GW (G0W0 from PBEsol) gives wurtzite AlSb [P63mc] (-4.5% biaxial strain in the (0001) plane) a theoretical smallest direct gap of 1.894 eV. Measurements on unstrained AlSb (cubic) find a smallest direct gap of 2.3 eV (4.2 K, at the Γ point).
GGA-PBE predicts that Ba2FeTaO6 [P4/mmm] has a density of states within about 0.2 eV of the Fermi level of 0.246 states/eV per atom, a spin polarisation near the Fermi level of -51.43 % and a largest spin moment on one atom of 3.402 μB.
PET-OMat-S (machine-learned potential) gives CoCuGeSi [Pmc21] (+2.4% uniaxial strain along [010]) an energy relative to the unstrained cell of 2.173 meV/atom and a uniaxial stress, positive in tension of 2.033 GPa.
HSE06 hybrid DFT gives Zn4VN4 [P-43m] (at 10 GPa) a theoretical band gap of 0.00 eV.
GGA-PBE predicts that NiAl7 [Cmmm] (-2% [100] uniaxial strain) has a lattice constant a of 7.517 Å, a lattice constant b of 11.81 Å, a lattice constant c of 2.779 Å, a density of 3.332 g/cm³, a mean distance to the nearest neighbour of 2.617 Å and a shortest distance from Al to its first shell of neighbours of 2.556 Å.
PBE+U gives RbNaMnO3 [Cmcm] a volume of 14.9 Å³/atom.
PBE+D3(BJ) gives Se [P3_121] (+1% [0001] uniaxial strain) a lowest optical phonon at the zone centre (negative if imaginary) of 126.5 cm⁻¹.
DFT-LDA gives PbSiCSn [P3m1] (remark: doubtful: it includes the strain energy of another functional's geometry) an energy of formation of 0.48 eV/atom.
LDA+U predicts that α-FeSO4 (+2.4% [100] uniaxial strain) has a largest spin moment on one atom of 3.798 μB. Experiment gives unstrained FeSO4 (CrVO4 type, Cmcm) an ordered moment of 4.1 μB (for Fe).
GGA-PBE gives TiNiGe3 [Cmmm] a volume of 16.5 Å³/atom.
SevenNet-l3i5 (machine-learned potential) gives ordered Sn0.5Si0.5O2 [Cmmm] a volume of 10.1 Å³/atom.
DFT-LDA gives L21 ScAg2In a density of states within about 0.2 eV of the Fermi level of 0.411 states/eV per atom and a mean Fermi velocity of 6.150 10⁵ m/s.
r2SCAN meta-GGA gives CaAl2Si2-type BaCd2As2 [P-3m1] a bulk modulus of 51 GPa.
GGA-PBEsol predicts that ordered Zr0.5Ti0.5O2 [Cm] (+0.8% [010] uniaxial strain) has a lattice constant a of 12.76 Å, a lattice constant b of 3.896 Å, a lattice constant c of 6.759 Å, a density of 4.196 g/cm³, a mean distance to the nearest neighbour of 1.914 Å and a shortest distance from O to its first shell of neighbours of 1.741 Å. In the lab, unstrained Zr0.5Ti0.5O2 (orthorhombic, Pbcn) shows a density of 5.06 g/cm³.
GGA-PBEsol predicts that BaSrHf2O6 [P4/mmm] (+2% [001] uniaxial strain) has a theoretical smallest direct gap of 3.890 eV.
PET-OMat-S (machine-learned potential) predicts that MnSiO4 [Cmmm] (remark: not the ground state) has a volume of 8.8 Å³/atom.
GGA-PBE gives ordered Hf0.5Ti0.5O2 [Pmmm] a volume of 11.7 Å³/atom.
rev-vdW-DF2 gives ordered Sn0.75Ge0.25S2 [P2/m] a hole mass (harmonic mean over directions) of 0.892 m_e.
HSE06 hybrid DFT gives Sc2InGaAl2N6 [P1] (remark: doubtful: it includes the strain energy of another functional's geometry) an energy relative to the C2 order with 71% unlike pairs of -1.800 meV/atom.
PBE+U predicts that Cu2MnSnO4 [I-42m] has a net moment of 0.61 μB/atom.
PBE+D3(BJ) predicts that AgInBi [Imm2] has a density of states within about 0.2 eV of the Fermi level of 0.437 states/eV per atom and a mean Fermi velocity of 9.114 10⁵ m/s.
GFN1-xTB (tight binding) predicts that In6P3As2Sb [P-4m2] has a volume of 28.2 Å³/atom.
PBE0@PBE predicts that SnS2 [Fd-3m] has a theoretical band gap of 2.70 eV. Experiment gives SnS2 (hexagonal, P-3m1) a band gap of 2.3 eV.
GGA-PBE predicts that In2GaAlO6 [R3] (strained +0.75% in shear between [1-100] and [0001]) has a mean distance to the nearest neighbour of 1.974 Å, a shortest distance from O to its first shell of neighbours of 1.902 Å and a longest distance from O to its first shell of neighbours of 2.296 Å.
r2SCAN meta-GGA gives cubic perovskite PbSnO3 [Pm-3m] a theoretical smallest direct gap of 3.329 eV. As measured, PbSnO3 (Fd-3m) has a band gap of 2.8 eV (powder, UV-vis diffuse reflectance).
LDA (VWN) predicts that AgSbSe2 [R-3m] (on the lattice of AgAsSe2) has a density of states within about 0.2 eV of the Fermi level of 0.204 states/eV per atom and a mean Fermi velocity of 6.322 10⁵ m/s.
GGA-PBE gives Ca2TiVO6 [P4/mmm] (remark: doubtful) a net moment of 0.06 μB/atom.
HSE06 hybrid DFT gives a 2D sheet of BaSiCS (using the PbSiCS cell parameters) (remark: doubtful) an electron affinity of 4.92 eV.
r2SCAN meta-GGA gives Ba2TiSnO6 [P4/mmm] ((110) in-plane biaxial strain of +2%, no out-of-plane cell relaxation) a theoretical band gap of 2.57 eV.
r2SCAN meta-GGA gives Cu2PbO2 [C2/c] a mean electron mass of 0.41 m_e.
r2SCAN meta-GGA gives Ga2BiSe4 [P4/nnc] a hole mass (harmonic mean over directions) of 0.819 m_e.
GGA-PBEsol gives RuTiCN [P6_3mc] a volume of 10.1 Å³/atom.